Ti3SnC (Pm-3m) was studied in HSEsol, where its theoretical energy gap equals 0.00 eV.

A-type La2O3 was studied in hybrid DFT (HSE06), where its theoretical energy gap equals 5.28 eV. Measurements on it find a band gap of 5.5 eV (optical edge).

Within DFT (r2SCAN), Pr2BiO2 (praseodymium bismuth oxide) (I4/mmm, tetragonal) is found to have a theoretical energy gap of 0.00 eV.

Within HSEsol+SOC, Ba2Ag intermetallic (I4/mmm, tetragonal) is found to have a theoretical energy gap of 0.00 eV.

Within DFT-PBEsol, a (110)-oriented slab of Ba3Zn2Ge4 (barium zinc germanide) (about 8 Å thick (on the ordered crystal's own axes), with Hg for the outermost Zn) is found to have a theoretical energy gap of 0.00 eV.

Rb4CuAu3O8 (rubidium copper gold oxide) (Cm, monoclinic) was studied in GW (G0W0@r2SCAN), where its theoretical energy gap equals 3.25 eV.

Within hybrid DFT (HSE06), a (0 1 0)-oriented surface of MnCo2 intermetallic (Cmcm, orthorhombic) (6.3 Å film) is found to have a theoretical energy gap of 0.00 eV.

Within hybrid DFT (HSE06), LaAu intermetallic (Pnma, orthorhombic) is found to have a theoretical energy gap of 0.00 eV.

Within hybrid DFT (HSE06), KGdTe2 (potassium gadolinium telluride) (R-3m, rhombohedral) is found to have a theoretical energy gap of 1.63 eV.

Within rMS-RPBEl, a (0 0 1)-oriented surface of Ta6Cr5Mn intermetallic (Immm, orthorhombic) (19.4 Å film) is found to have a theoretical energy gap of 0.00 eV.

Within DFT-PBEsol, the (001) surface of Ti2NbPd8 (C2/m) (18.0 Å film) is found to have a theoretical energy gap of 0.00 eV.

The (0001) surface of MgNi2Cu3 (R-3m) (18.8 Å film) was studied in DFT (LDA), where its theoretical energy gap equals 0.00 eV.

A (10-10)-oriented surface of CsMgBr3 (cesium magnesium bromide) (P63/mmc, hexagonal) (19.6 Å film) was studied in MS-PBEl, where its theoretical energy gap equals 4.88 eV.

Within hybrid DFT (HSE06), the (001) surface of GaAl2PAs2 (Immm) (22.7 Å film) is found to have a theoretical energy gap of 0.00 eV.

Within DFT (LDA), KCuTe (P-6m2) is found to have a theoretical energy gap of 0.44 eV.

A (1 1 0)-oriented surface of Al2Se3 (aluminum selenide) (Imm2, orthorhombic) (10.9 Å film) was studied in hybrid DFT (HSE06), where its theoretical energy gap equals 3.07 eV. Experimentally, bulk Al2Se3 (wurtzite, P63mc) has a band gap of 3.1 eV (298 K).

A nanosheet of MgMoO4 (magnesium molybdenum oxide) (C2/c, monoclinic) (1 layer) was studied in HSE06+D3, where its theoretical energy gap equals 4.89 eV. As measured, bulk MgMoO4 (C2/m) has a band gap of 4.97 eV (single crystal, optical absorption edge).

Within HISS, a nanosheet of TaMoSe4 (tantalum molybdenum selenide) (Pmma, orthorhombic) (1 layer) is found to have a theoretical energy gap of 0.00 eV.

Cd2HgS3 (cadmium mercury sulfide) (Imm2, orthorhombic) was studied in DFT-PBEsol, where its theoretical energy gap equals 0.45 eV.

Within hybrid DFT (HSE06), a (1 0 0)-oriented surface of Zr2AuGe2 (zirconium gold germanide) (P4/mbm, tetragonal) (10.2 Å film) is found to have a theoretical energy gap of 0.00 eV.

Within EV93, Cd3O2Cl2(0 0 1) surface (P21/c, monoclinic) (6.0 Å film) is found to have a theoretical energy gap of 1.94 eV.

CuGaOS (P21/c, monoclinic) was studied in HSEsol, where its theoretical energy gap equals 1.10 eV.

Within rSCAN, Cu2ZnSiTe2Se2 (P1, triclinic) is found to have a theoretical energy gap of 0.57 eV.

Al2VO5 (aluminum vanadium oxide) (Cmcm, orthorhombic) was studied in hybrid DFT (HSE06), where its theoretical energy gap equals 2.24 eV.

A (1 1 0)-oriented surface of CoPt5Ni4 intermetallic (P4/mmm, tetragonal) (5.7 Å film) was studied in DFT (r2SCAN), where its theoretical energy gap equals 0.00 eV.

A (0 1 0)-oriented surface of Cs2PdS2 (cesium palladium sulfide) (Immm, orthorhombic) (11.0 Å film) was studied in r2SCAN+SOC, where its theoretical energy gap equals 0.66 eV.

A (0 1 0)-oriented surface of HfZr2TiN4 (hafnium zirconium titanium nitride) (C2/m, monoclinic) (6.3 Å film) was studied in hybrid DFT (HSE06), where its theoretical energy gap equals 0.00 eV.

A (1 1 0)-oriented surface of TaAuAg intermetallic (P4/nmm, tetragonal) (8.1 Å film) was studied in DFT (r2SCAN), where its theoretical energy gap equals 0.00 eV.

Y5RuAg4 intermetallic (P4/mmm, tetragonal) was studied in hybrid DFT (HSE06), where its theoretical energy gap equals 0.00 eV.

Within HISS, the (100) surface of SrCa4S5 (C2/m) (11.6 Å film) is found to have a theoretical energy gap of 2.54 eV.

Within HISS, SbVO4(0 0 1) surface (P21/c, monoclinic) (10.3 Å film) (remark: not the ground state; doubtful) is found to have a theoretical energy gap of 1.93 eV.

MnP-type VS(1 1 0) surface (6.9 Å film) was studied in hybrid DFT (HSE06), where its theoretical energy gap equals 0.00 eV.